First-principles data

Zr2InC MAX phase was studied in BEEF-vdW, where its formation energy from the elements equals -0.69 eV/atom.
Within r2SCAN+D4, CaAlSiN3 (Cc) is found to have a formation energy from the elements of -1.58 eV/atom.
perovskite sodium manganese trifluoride was studied in r2SCAN+U, where its formation energy from the elements equals -2.97 eV/atom.
CsBi3Se5 (Pnma, #62) was studied in rev-vdW-DF2, where its formation energy from the elements equals -0.59 eV/atom.
CeRu4Sb12 (Im-3) was studied in PBEsol, where its formation energy from the elements equals -0.34 eV/atom.
Within r2SCAN+D4, KH3Se2O6 (Pbcn) is found to have a formation energy from the elements of -1.12 eV/atom. Experimentally, KH3Se2O6 (Pbcn) has a formation enthalpy of -1329.1 kJ/mol, or -1.1479 eV/atom (polycrystal, 298.15 K, solution calorimetry).
Within revPBE+D3, A15 Ti3Ir (Pm-3n, #223) is found to have a formation energy from the elements of -0.60 eV/atom.
orthorhombic silver niobium oxide (Pbcm, #57) was studied in vdW-DF2, where its formation energy from the elements equals -2.19 eV/atom.
Cs2HgSe2 (Pbam) was studied in BEEF-vdW, where its formation energy from the elements equals -0.90 eV/atom.
Within r2SCANh, KAg2SbS4 (I-42m, #121) is found to have a formation energy from the elements of -0.52 eV/atom.
MgS (F-43m) was studied in HSE06, where its formation energy from the elements equals -1.57 eV/atom. Measurements on MgS (Fm-3m) find a formation enthalpy of -346 kJ/mol (298.15 K).
Within PBE+D3, B2 rhodium aluminide is found to have a formation energy from the elements of -1.12 eV/atom. In experiments on it, the formation enthalpy is -212.7 kJ/mol, or -1.102 eV/atom (powder, direct synthesis calorimetry).
hexagonal yttrium indium oxide (P63cm, #185) was studied in r2SCAN+D4, where its formation energy from the elements equals -2.91 eV/atom.
Within vdW-DF3-opt2, 1T-platinum(IV) sulfide is found to have a formation energy from the elements of -0.42 eV/atom. As measured, PtS2 (P-3m1) has a formation enthalpy of -108.8 kJ/mol.
Within MACE-MPA-0 (a learned potential that was trained on PBE), at its own relaxed structure and not DFT's, CeRh3 (Pm-3m, #221) is found to have a formation energy from the elements of -0.64 eV/atom.
Within AM05, RbSn2Br5 (I4/mcm) is found to have a formation energy from the elements of -1.01 eV/atom.
Within optB86b-vdW, blue gold (AuIn2) is found to have a formation energy from the elements of -0.22 eV/atom. When it is measured, the formation enthalpy is -18 kcal/mol (298.15 K).
Within vdW-DF2, orthorhombic perovskite strontium hafnate (Pnma, #62) is found to have a formation energy from the elements of -3.72 eV/atom. Measurements on SrHfO3 (Pnma) find a formation enthalpy of -426.26 kcal/mol (298 K).
Ba4B11O20F (Cmc21, #36) was studied in revTPSS, where its formation energy from the elements equals -2.70 eV/atom.
Within r2SCANh, Sc5Pb3 (P63/mcm, #193) is found to have a formation energy from the elements of -0.62 eV/atom. Experimentally, Sc5Pb3 (P63/mcm) has a formation enthalpy of -490.4 kJ/mol, or -0.6353 eV/atom (high-temperature direct synthesis calorimetry).
chromium(III) oxychloride (Pmmn, #59) was studied in r2SCAN, where its formation energy from the elements equals -2.01 eV/atom. Experiment gives it a formation enthalpy of -139 kcal/mol.
Tl2SnS3 (C2/m) was studied in rev-vdW-DF2, where its formation energy from the elements equals -0.43 eV/atom.
Within HSE06, corrected for spin-orbit coupling, BaMn2Sb2 (I4/mmm, #139) is found to have a formation energy from the elements of -0.78 eV/atom.
Within PBE+D3, Ba2BiInS5 (Cmc21) is found to have a formation energy from the elements of -1.35 eV/atom.